Calculations on δ-Al₃Ni₂ (external pressure of 4 GPa) with DFT-PBEsol yield an ab-plane electron-phonon resistivity at room temperature of 4.351 uOhm cm, a phonon resistivity ρph parallel to c at room temperature of 6.105 uOhm cm, an electron-phonon coupling strength λ of 0.131 and an electronic mean free path ℓ at room temperature of 30.20 nm. With SevenNet-0 (machine-learned potential), we obtain for InBN₂ in P4̄m2 (ε_biax = -1% in the (110) plane) a strain energy of 1.616 meV per atom and an average in-plane stress (σxx + σyy)/2 (tensile > 0) of -2.525 GPa. With DFT-r2SCAN, we obtain for wurtzite SiGe in P63mc (-0.8% biaxial strain in the (0001) plane) a strain perpendicular to the (0001) plane of 0.208 %. Measurements on unstrained PdCu (Pm-3m) find a volume of 13.34 Å³/atom (diffraction). Calculations on B2 PdCu in Pm-3m (+1% uniaxial strain along [110]) with DFT-r2SCAN yield a volume of 13.3 Å^3/atom. Calculations on antifluorite Na2S in Fm-3m (-1% biaxial strain in the (001) plane) with DFT (LDA) yield a strain energy of 0.965 meV per atom and an average in-plane stress (σxx + σyy)/2 (tensile > 0) of -0.719 GPa. With PBE+SOC, we obtain for YScGaN3 in P3m1 a directionally averaged hole effective mass (harmonic mean) of 0.647 m₀. With AM05, we obtain for TaMoCAs in P3m1 a volume of 13.3 Å^3/atom. Calculations on B2AlN3 in P3m1 with DFT-PBEsol yield an elastic Debye temperature θD of 1267 K.